First-principles data

With DFT-HSE06, we obtain for Ag2InGaSe4 (I-42m) a calculated direct band gap of 0.81 eV. Experimentally, AgGa0.5In0.5Se2 (alloy, I-42d) has a band gap of 1.4 eV (optical transmission edge).

Calculations on MgTa2O6 (P42/mnm) with r2SCANh yield a calculated direct band gap of 4.30 eV, a calculated band gap including spin-orbit coupling of 4.25 eV, a mass density of 7.86 g/cc and a decomposition energy ΔEd (compound minus competing phases) of 5 meV/atom. When it is measured, the optical gap is 4.28 eV (at an unstated temperature, from the absorption edge in transmission, on a single crystal) and the band gap is 4.28 eV (absorption edge in optical transmission).

Calculations on Li2InAlTe4 (I-4) with DFT-r2SCAN yield a calculated direct band gap of 2.33 eV.

Calculations on benitoite (BaTiSi3O9) with DFT-HSE06 yield a calculated direct band gap of 5.06 eV.